First-principles data

r2SCAN run on Rb2PaTe3O12 in R-3m finished: average volume per atom = 16.5 Å3/atom
r²SCAN+U run on VP2O7 in P-1 finished: average volume per atom = 13.8 Å3/atom [measured: volume 13.61 Å³/atom (293 K, diffraction)]
r²SCAN+U run on Na4Cr3VO8 in R-3m finished: average volume per atom = 10.2 Å3/atom
r²SCAN+rVV10 run on AlNS2Cl4 in Pnma finished: average volume per atom = 25.5 Å3/atom [measured: volume 27.51 Å³/atom (diffraction)]